Al (space group Fm-3m) by LDA => average volume per atom 16 A^3/atom [expt.: volume = 16.60 Å³/atom (diffraction)]
C$_2$SiTa (space group P-4m2) by r²SCAN => heat of formation 0.1 eV per atom
GaIn$_2$P$_3$ (space group I-4m2) by GGA-PBEsol => density 4.612 g cm⁻³, average nearest-neighbour interatomic distance 2.460 Å, unit cell dimension a 4.046 Å, lattice constant c 17.26 Å, average P-site bond length (4 nearest neighbors) 2.484 Å
α-Zr by GGA-PBEsol (remark: doubtful) => average v$_F$ 2.937 10⁵ m/s
N$_2$NaTa (space group R-3m), -2.4% biaxial strain parallel to (11-20), zero out-of-plane strain by r²SCAN => hole effective mass m$_h$* harmonically averaged over directions 0.360 mₑ, ΔE vs. the undeformed cell 16.96 meV per atom, average in-plane stress (tensile positive) -9.905 GPa
CSTi$_2$ MAX phase by vdW-DF-cx => density of electronic states g(E) within roughly 0.2 eV on either side of the Fermi level 0.253 states/eV per atom
AlN$_4$Sc$_3$ (space group I4/mmm), ε$_{biax}$ = -1% in the (001) plane by GGA-PBEsol => polycrystalline shear wave velocity 6.303 km/s, elastic-constant Debye temperature T$_D$ 949.5 K
rutile F$_2$Zn, +3% biaxial strain parallel to (001), zero out-of-plane strain by GGA-PBEsol => ΔE vs. the undeformed cell 11.29 meV per atom, average in-plane stress (tensile positive) 5.450 GPa
LiNa$_2$O$_6$Rh$_3$ (space group C2/m) by HSE06@PBE => calculated band-gap energy 3.1 eV
D022 Al$_3$Ti by GGA-PBEsol => elastic-constant Debye temperature T$_D$ 679.7 K [expt.: Debye temperature = 681 K (single crystal, 295 K, from elastic constants, ultrasonic velocities)]
perovskite F$_3$KMg, ε$_{biax}$ = +1.6% in the (001) plane by GGA-PBEsol => average volume per atom 13 A^3/atom [expt.: unstrained F3KMg (Pm-3m): volume = 12.67 Å³/atom (diffraction)]
AlAs, -1.2% [110] uniaxial strain by PBEsol+D3 => calculated smallest direct gap 1.844 eV [expt.: unstrained AlAs (zinc blende, F-43m): smallest direct gap = 3.03 eV (300 K)]
zinc-blende BeSe (space group F-43m), +0.75% uniaxial strain along [111] by r²SCAN => calculated smallest direct gap 4.943 eV [expt.: unstrained BeSe (zincblende, F-43m): smallest direct gap = 5.5 eV (direct gap at zone centre)]
Al$_2$Si$_2$Sr (space group P-3m1) by PET-OMAD-S (machine-learned potential) => heat of formation -0.3 eV per atom
C$_2$HfSi (space group P-4m2) by LDA (VWN) => calculated band-gap energy 0.0 eV
rock-salt MgSe (space group Fm-3m) by r²SCAN => average volume per atom 20 A^3/atom
MoNbSi (space group P3m1) by GGA-PBEsol (remark: without LO-TO splitting) => highest phonon wavenumber at q = 0 (without LO–TO splitting) 417 cm-1
rhombohedral AlLaO$_3$, ε$_{biax}$ = -0.5% in the (0001) plane by PET-OMat-S (machine-learned potential) => average volume per atom 11 A^3/atom [expt.: unstrained AlLaO3 (R-3c): volume = 10.85 Å³/atom (diffraction)]
Al$_2$NiRu (space group Fm-3m) by GGA-PBE => polycrystalline shear wave velocity 3.506 km/s, elastic-constant Debye temperature T$_D$ 497.7 K
CaGe$_2$Ni$_2$ (space group I4/mmm) by GGA-PBEsol => density 6.241 g cm⁻³, average nearest-neighbour interatomic distance 2.494 Å, unit cell dimension a 4.035 Å, lattice constant c 9.895 Å, average Ge-site bond length (5 nearest neighbors) 2.387 Å
CSiW$_2$ (space group Pmm2) by GGA-PBEsol => density of electronic states g(E) within roughly 0.2 eV on either side of the Fermi level 0.491 states/eV per atom, average v$_F$ 3.415 10⁵ m/s, Voigt–Reuss–Hill shear modulus 99.19 GPa, E$_{VRH}$ 264.4 GPa, orientationally averaged unscreened plasma frequency 3.850 eV, direction-averaged ρλ 13.96 10⁻¹⁶ Ω m²
GaP by LDA (VWN) => electron effective mass m* 0.30 mₑ [expt.: electron mass = 0.35 m_e (zincblende)]
rock-salt TaC (space group Fm-3m) by LAK (remark: doubtful) => density of electronic states g(E) within roughly 0.4 eV on either side of the Fermi level 0.278 states/eV per atom
Se$_4$TaY (space group P2/c) by GGA-PBEsol (remark: without LO-TO splitting) => highest phonon wavenumber at q = 0 (without LO–TO splitting) 264 cm-1